Formula; Symmetry; Case; Functional; Remark; Result; experimental value
SrCu2SiS4(100); I-42m, tetragonal; 15.3 Å film; DFT (r2SCAN); -; ionization potential (IP) 4.88 eV; -
MoZn3(111); Pm-3m, cubic; 8.8 Å film; hybrid DFT (HSE06); -; work function Φ 4.48 eV; -
CaGa2SiN4; I-42m; (100) surface, 9.8 Å film; DFT-PBEsol; -; ionization potential (IP) 5.37 eV; -
InAlN2; Pmm2; Sc substituting for In (site 1 of 2), 1 in 12; AM05; doubtful: it includes the strain energy of another functional's geometry; substitution energy E_sub -3.53 eV; -
MgZn2O3(010); Cc, monoclinic; 14.5 Å film; PBEsol+U; doubtful: it includes the strain energy of another functional's geometry; surface energy γ 1.23 J m⁻²; -
SrPdAuAs2(100); P4/nmm, tetragonal; 6.7 Å film; vdW-DF3-opt1; -; near-Fermi-level density of states (DOS, window half-width ≈ 0.2 eV) 0.686 states/eV per atom; -
SnMoS3Se; C2/m, monoclinic; isolated sheet, 2 layers; HISS; -; near-Fermi-level density of states (DOS, window half-width ≈ 0.2 eV) 0.212 states/eV per atom; -
Ir2In3; -; slab cut parallel to the (0001) plane, about 11 Å thick, with Ga for the outermost In; DFT (r2SCAN); -; work function Φ 4.97 eV; -
perovskite CaSnO3; -; Nb_Sn, 1 in 8; DFT (r2SCAN); -; "calculated largest E_g near the Fermi energy 3.397 eV; calculated HOMO-LUMO energy gap ΔE_HL 0.000 eV"; undoped CaSnO3 (orthorhombic perovskite, Pnma): band gap 4.4 eV
Sr2MnSi2O7; P-421m; -; hybrid DFT (HSE06); -; "unit cell dimension a 8.141 angstrom; length of lattice vector c 5.175 angstrom"; a = 8.132, c = 5.159 Å (295 K, powder XRD)
InAs; P42/mnm, tetragonal; -; hybrid DFT (HSE06); -; calculated energy band gap 0.48 eV; InAs (phase not stated): band gap 0.36 eV (direct, approximate value)
HfSn4S9Se; Cm, monoclinic; isolated sheet, 2 layers; HSE06+D3(BJ); -; E_vac − E_CBM 5.40 eV; -